First-principles data

Within PBEsol+U, ilmenite-type SnMnO3 in R-3 is found to have a calculated E_g of 0.97 eV.

Within PET-OMAD-S (machine-learned potential), K2SeBr6 (potassium hexabromoselenate) in Fm-3m is found to have an average volume per atom of 30.8 A^3/atom. When it is measured, the volume is 30.91 Å³/atom (diffraction).

SrCaRu2O6 in Fm-3m was studied in PBE, where its formation energy per atom equals -1.72 eV/atom.

Hg3Se2Te in P3m1 was studied in Stillinger-Weber (force field), where its c44 equals 15.30 GPa, its ν_VRH equals 0.344, its longitudinal sound velocity v_l (polycrystalline) equals 2.909 km s⁻¹, its transverse sound velocity v_t of the polycrystalline aggregate equals 1.418 km s⁻¹ and its Debye temperature from elastic wave velocities equals 152.8 K.